[r2SCAN+rVV10] GePtO4 (space group I41md): formation energy = -1.28 eV per atom
[TM] tetragonal AlZn₂Rh (space group I4̄m2): formation energy = -0.47 eV per atom
[r2SCAN] SrAl2O4 (space group Pnma): formation energy = -3.16 eV per atom [observed: SrAl2O4 (P21): formation enthalpy -2325 kJ/mol (298 K, Barin's thermochemical tables)]
[PET-OMat-S+D3(BJ) (machine-learned potential)] trigonal Cu₂Mg₂Sr₃As₄ (space group P3̄m1): formation energy = -0.86 eV per atom
[vdW-DF-cx] Ti4Ru (space group I4/m): formation energy = -0.33 eV per atom
[PBEsol] trigonal Zn₂Cu₂ZrSr (space group P3̄m1): formation energy = -0.20 eV per atom
[RPA@r2SCAN] tetragonal PbCdSe₂ (space group P4/mmm): formation energy = -0.56 eV per atom
[SevenNet-0 (machine-learned potential)] Ti2CoPb (space group F-43m): formation energy = 0.05 eV per atom
[LDA] cubic AgCuPtSb (space group F4̄3m) (remark: doubtful: it includes the strain energy of another functional's geometry): formation energy = 0.05 eV per atom
[LDA] rhombohedral ordered PbGeS₀.₅Te₁.₅ (space group R3m) (remark: doubtful: it includes the strain energy of another functional's geometry): formation energy = -0.22 eV per atom
[HSE06] FrPtF6 (space group R-3m) (remark: doubtful: the cell isn't fully relaxed): formation energy = -1.72 eV per atom
[r2SCAN+rVV10] rhombohedral HgPb₄S₂Se₃ (space group R3m): formation energy = -0.39 eV per atom
[AM05] rhombohedral ordered Cd₀.₈Hg₀.₂Se₀.₂Te₀.₈ (space group R3m) (remark: doubtful: it includes the strain energy of another functional's geometry): formation energy = -0.35 eV per atom
[PBEsol] LuInP2O8 (space group I-4m2): formation energy = -2.59 eV per atom
[r2SCAN] rhombohedral ordered Mg₀.₅Hg₀.₅S (space group R3m): formation energy = -0.94 eV per atom
[PBEsol] cubic AuPtScMg (space group F4̄3m): formation energy = -0.89 eV per atom